Calculated properties

Crystal & Symmetry & expt. & Method & Remark & Mean atomic volume [A^3/atom] \\
\hline
monoclinic Mo$_{2}$WTa$_{2}$ & C2/m & - & PBEsol & - & 16.2 \\
SrCaTi2O6 & I-42m & - & PBEsol & - & 11.4 \\
B20 MnSi & P213 & volume = 11.84 Å³/atom (diffraction) & SevenNet-0 (machine-learned potential) & - & 11.6 \\
R-manganese dioxide & - & volume = 9.96 Å³/atom (diffraction) & PET-OMat-S (machine-learned potential) & not the ground state & 10.6 \\
monoclinic CrMoSi$_{2}$ & P2$_{1}$ & - & PBEsol & - & 13.1 \\
cubic Cd$_{3}$ZnO$_{4}$ & P$\bar{4}$3m & - & r2SCAN & - & 15.2 \\
SnSiO4 & P21 & - & rigid-ion Morse (force field) & doubtful: it relaxed to a cell whose proportions differ from the given one's by over 8% & 14.5 \\
monoclinic PtSnS$_{2}$Se$_{2}$ & P2/m & - & LDA & - & 21.4 \\